Computed values

BaLaAuTe3 in Cmcm was studied in DFT (PBEsol), where its ΔH_f equals -1.3 eV per atom.
Within optB86b-vdW, Ta2RhTe6 in C2/m (remark: doubtful: it includes the strain energy of another functional's geometry) is found to have a ΔH_f of -0.3 eV per atom.
Within WC, C12H30I4N2 in C2/m (pressurized to 6 GPa) (remark: doubtful) is found to have a hole conductivity effective mass (directional harmonic mean) of 2.112 mₑ.
Within DFT (r2SCAN), SrLi2Pt in Cmcm is found to have a ρ_calc of 5.435 g cm⁻³, a mean nearest-neighbour (NN) spacing of 2.753 Å, a lattice parameter a of 4.226 Å, a unit-cell edge length b of 10.78 Å, a lattice parameter c of 7.955 Å and a mean distance between the platinum site and the 6 closest atoms of 2.652 Å.
scandium(III) selenide (Sc2Se3) in Fddd was studied in SG4, where its calculated lowest direct bandgap equals 0.350 eV. In experiments on it, the band gap is 2.13 eV.
U3ReO12 in Im-3m ((110)-plane biaxial strain: +1.5%) was studied in PET-OMat-S (machine-learned potential), where its E_strain equals 4.580 meV per atom and its ⟨σ_∥⟩ (tension positive) equals 2.784 GPa.
Within DFT (PBEsol), Mn2Fe2Ni3 in R3m (pressurized to 5 GPa) is found to have a N(E) within ~0.2 eV of E_F of 1.481 states/eV per atom, a spin polarization P close to the Fermi level of -7.16 % and a maximum spin magnetic moment on a single atom of 1.754 Bohr magnetons.
Ti7CoCu8 in Pmm2 (under uniaxial strain of +3% in the [001] direction, other dimensions fixed) was studied in WC, where its calculated bandgap energy equals 0.0 eV.
Within DFT (r2SCAN), Ag2Se in Cmcm is found to have a ρ_calc of 7.122 g cm⁻³, a mean nearest-neighbour (NN) spacing of 2.556 Å, a lattice parameter a of 4.700 Å, a unit-cell edge length b of 7.778 Å, a lattice parameter c of 7.519 Å and a mean distance between the selenium site and the 5 closest atoms of 2.603 Å. Experimentally, Ag2Se (P212121) has a density of 8 g/cm³.
Within hybrid DFT (HSE06), beryllium oxide (BeO) in P42/mnm ((100)-plane biaxial strain: +3%) is found to have a V/N of 7 A^3/atom. Experimentally, unstrained BeO (P42/mnm) has a volume of 6.97 Å³/atom (diffraction).
Ag6Si in P4/mmm was studied in DFT (PBEsol), where its ρ_calc equals 9.366 g cm⁻³, its mean nearest-neighbour (NN) spacing equals 2.640 Å, its lattice parameter a equals 4.199 Å, its lattice parameter c equals 6.791 Å and its average distance from the Ag site to its first coordination shell equals 2.812 Å.
HfAgF6 in Fm-3m was studied in PET-MAD-S 1.6 (machine-learned potential), where its wavenumber of the lowest-lying optical phonon at the Brillouin zone centre (negative if imaginary) equals 19.36 cm-1.
Within PET-OMat-S (machine-learned potential), Cu3PSe4 in Pmn21 (-3% biaxial strain in the (001) plane) is found to have an E_strain of 15.17 meV per atom and a ⟨σ_∥⟩ (tension positive) of -3.920 GPa.
V6NiSi in Pm-3 was studied in DFT (LDA), where its N(E) within ~0.2 eV of E_F equals 1.773 states/eV per atom and its maximum spin magnetic moment on a single atom equals 0.000 Bohr magnetons.
CaNi2Sb2 in C2/m was studied in DFT (PBEsol), where its N(E) within ~0.2 eV of E_F equals 0.473 states/eV per atom and its energy relative to the I4/mmm phase equals -17.40 meV per atom.
Within DFT (r2SCAN), Hf3Zr3GeSi2 in P-62m ((11-20)-plane biaxial strain: +1%) is found to have a lattice parameter a of 7.423 Å, a lattice parameter c of 3.770 Å, a ρ_calc of 8.733 g cm⁻³, a mean nearest-neighbour (NN) spacing of 2.785 Å, a shortest bond length from Si to its first coordination sphere of 2.761 Å and a longest Si–neighbour distance in the first coordination sphere of 2.949 Å.